Computed values

triclinic CuC₂N₂S₂ (space group P1̄) by PBE+D3(BJ) => cell parameter a 3.816 Å, cell parameter along the b axis 5.531 Å, lattice parameter c 5.985 Å, density 2.546 g/cc, average nearest-neighbor distance ⟨d_NN⟩ 1.408 Å, shortest C nearest-neighbour distance 1.182 Å; vs experiment: a = 3.916, b = 5.656, c = 6.068 Å (triclinic chain structure, 295 K, synchrotron powder XRD, on the paper's own axes), density 2.356 g/cm³
tetragonal BaAl₂HfO₆ (space group P4/mmm) by DFT-r2SCAN => m_e* 0.58 m0
cubic HfRuSi (space group F4̄3m) by SevenNet-l3i5 (machine-learned potential) => K_0 112 GPa
double perovskite La₂CrFeO₆ (space group R3̄), uniaxial [0001] strain of -3% by AM05 (remark: not the ground state) => density of states N(E) averaged over approximately E_F ± 0.2 eV 0.664 states/eV per atom, spin polarization ratio near the Fermi energy 14.99 %, largest atomic spin magnetic moment 3.793 μB